Computed values

Q: What does BEEF-vdW give for hexagonal K₂Mo₃As₃ (P6̄m2, #187)?
A: The mean density of states in a window of roughly ±0.4 eV centred on E_F is 0.541 states/eV per atom.

Q: What does hybrid DFT (HSE06) give for Gd substituting for In in chalcopyrite CuInSe2 (I-42d) (1 in 8)?
A: The calculated widest DOS gap near the Fermi level E_F is 0.922 eV, the calculated energy of the lowest unoccupied state relative to the highest occupied state is 0.922 eV, the total spin magnetic moment of the cell is 7 μB and the maximum spin magnetic moment on a single atom is 6.895 μB.
Measurements on undoped CuInSe2 (chalcopyrite, I-42d) find a band gap of 1.04 eV.

Q: What does hybrid DFT (HSE06) give for tetragonal lead metastannate (I4/mcm, #140)?
A: The calculated band-gap energy is 3.0 eV.
When PbSnO3 (Fd-3m) is measured, the band gap is 2.8 eV (powder, UV-vis diffuse reflectance).

Task: estimate the optB88-vdW result for δ′-Ti2N (I41/amd).
Answer: mean density of states in a window of roughly ±0.4 eV centred on E_F 0.513 states/eV per atom

Task: estimate the PET-OMAD-S (machine-learned potential) result for a (112̄0) slab of rhombohedral PtAuBi₂ (R3̄m, #166) (6.0 Å thick layer).
Answer: surface formation energy 0.6 J/m^2

Q: What does DFT (r2SCAN) give for triclinic Ga₇Al₃ (P1̄, #2)?
A: The length of lattice vector a is 3.946 Å, the cell parameter along the b axis is 5.860 Å and the length of lattice vector c is 7.875 Å.

Task: estimate the DFT (r2SCAN) result for the (100) surface of Ti4VGa3 (I4/mcm) (10.0 Å film) (remark: doubtful).
Answer: magnetic moment per atom 0.4 Bohr magnetons per atom

Q: What does DFT (r2SCAN) give for Pt substituting for Cu in VAu6Cu (Pmmm) (1 in 4) (remark: doubtful: the cells may be in different spin or electronic states, so their differences needn't come from the stated change)?
A: The mean density of states in a window of roughly ±0.4 eV centred on E_F is 0.564 states/eV per atom.

Task: estimate the PET-MAD-S 1.6 (machine-learned potential) result for a neutral vacant iridium site (Va_Ir) (site 1 of 4) in tetragonal W₂Ir₉Pt (P4/mmm, #123) (48 atoms per supercell, pure elements as reference).
Answer: formation energy 2.3 eV

Q: What does PET-OMat-S (machine-learned potential) give for a cadmium substitutional on mercury (Cd_Hg) in tetragonal AgCuHgSiSe₄ (I4̄, #82) (sublattice concentration 1/4)?
A: The energy of substitution is -0.8 eV.

Task: estimate the DFT (PBEsol) result for ScPtNiGa (P-6m2).
Answer: stiffness matrix element C33 228.8 GPa, stiffness matrix element C44 47.78 GPa, ν_VRH 0.359, aggregate compressional wave velocity V_P 4.621 km/s, polycrystalline transverse sound velocity 2.170 km/s and elastic-constant Debye temperature T_D 291.8 K

Task: estimate the PET-OMat-S (machine-learned potential) result for hexagonal Ca₂Au₃Zn₆ (P6̄2m, #189).
Answer: volume per atom 20 Å^3/atom

Task: estimate the hybrid DFT (HSE06) result for a (001) slab of monoclinic Ag₄Al₇ (C2/m, #12) (13.1 Å thick layer).
Answer: work function 4.3 eV

Q: What does DFT (r2SCAN) give for a (100) slab of tetragonal Mg₄ZnSe₅ (I4̄m2, #119) (4.1 Å thick layer)?
A: The surface formation energy is 0.4 J/m^2.

Task: estimate the MS-PBEl result for a film with its surfaces parallel to the (110) planes of lithium chloride (≈12 Å thick, Li → Na substitution at the outermost Li sites).
Answer: ionization potential (IP) 5.2 eV

Q: What does DFT (LDA) give for a (101̄1) slab of rhombohedral V₄W (R3̄m, #166) (10.6 Å thick layer) (remark: doubtful: it includes the strain energy of another functional's geometry)?
A: The surface formation energy is 3.2 J/m^2.

Task: estimate the hybrid DFT (HSE06) result for a strontium substitutional on rubidium (Sr_Rb) (12-fold site) in cubic Rb₃CrH₆ (Fm3̄m, #225) (sublattice concentration 1/12).
Answer: maximum spin magnetic moment on a single atom 2.968 μB

Task: estimate the rev-vdW-DF2 result for an ultrathin sheet of monoclinic Hf₃S₂SeTe₃ (Cm, #8) (2L).
Answer: calculated band-gap energy 0.0 eV

Q: What does HSE06+D3(BJ) give for an ultrathin sheet of hexagonal Te₂Se (P6₃mc, #186) (2L) (remark: doubtful)?
A: The E_vac − E_CBM is 5.2 eV.

Task: estimate the r²SCAN+D3(BJ)-ATM result for Al substituting for Mo (next to 5 Se and 1 Te) in NbMo3Se7Te (P1) (1 in 6) (remark: doubtful: it includes the strain energy of another functional's geometry).
Answer: energy of substitution 2.4 eV

Task: estimate the r²SCAN+D3(BJ) result for monoclinic Zr₃S₂Se₃Te (Cm, #8).
Answer: length of lattice vector a 14.30 Å, cell parameter along the b axis 3.776 Å, length of lattice vector c 8.972 Å, density ρ 5.007 g cm⁻³, average nearest-neighbor distance ⟨d_NN⟩ 2.628 Å and lattice angle β of the conventional cell 105.9 deg

Q: What does DFT (PBEsol) give for chalcopyrite CdSiSb₂ (remark: doubtful: the gap is so narrow that the bands may be inverted)?
A: The hole effective mass m_h* harmonically averaged over directions is 0.042 m_0.

Task: estimate the DFT (r2SCAN) result for a (010) slab of orthorhombic CaNbBi₂O₈ (Cmmm, #65) (10.7 Å thick layer).
Answer: work function 6.1 eV

Q: What does PET-OMat-S (machine-learned potential) give for LaPd8In2 (P-1)?
A: The volume per atom is 18 Å^3/atom.

Q: What does HSE06+D3 give for Na2TeI6 (R-3)?
A: The electron effective mass is 1.74 m_0.

Task: estimate the r²SCANh result for monoclinic In₃PAsSb (Pm, #6) (remark: doubtful).
Answer: calculated widest DOS gap near the Fermi level E_F 0.216 eV and calculated energy of the lowest unoccupied state relative to the highest occupied state 0.216 eV

Task: estimate the DFT (r2SCAN) result for a (101̄0) slab of hexagonal Zr₃Rh₂AuAl₃ (P6̄2m, #189) (6.3 Å thick layer).
Answer: average nearest-neighbor distance ⟨d_NN⟩ 2.641 Å, vertical distance between the film's topmost and bottommost nuclei 4.761 Å and shortest interatomic distance 2.566 Å

Task: estimate the rVV10 result for an ultrathin sheet of monoclinic W₂SnS₅Te (Cm, #8) (2L) (remark: doubtful).
Answer: ionization potential (IP) 5.9 eV

Task: estimate the DFT (PBEsol) result for tetragonal BeCd₄Se₅ (I4̄, #82).
Answer: calculated widest DOS gap near the Fermi level E_F 0.948 eV and calculated energy of the lowest unoccupied state relative to the highest occupied state 0.948 eV

Task: estimate the PET-OMat-S (machine-learned potential) result for a palladium substitutional on aluminum (Pd_Al) (site 3 of 3) in hexagonal WAl₅ (P6₃22, #182) (sublattice concentration 1/30).
Answer: energy of substitution -0.8 eV

Task: estimate the DFT (LDA) result for scandium aluminate perovskite (Pnma, #62).
Answer: calculated widest DOS gap near the Fermi level E_F 4.568 eV and calculated energy of the lowest unoccupied state relative to the highest occupied state 4.568 eV

Q: What does DFT (r2SCAN) give for Bi2YInO6 (Pc)?
A: The density ρ is 8.062 g cm⁻³, the average nearest-neighbor distance ⟨d_NN⟩ is 2.190 Å, the length of lattice vector a is 5.702 Å, the cell parameter along the b axis is 6.088 Å, the length of lattice vector c is 10.17 Å and the lattice angle β of the conventional cell is 123.1 deg.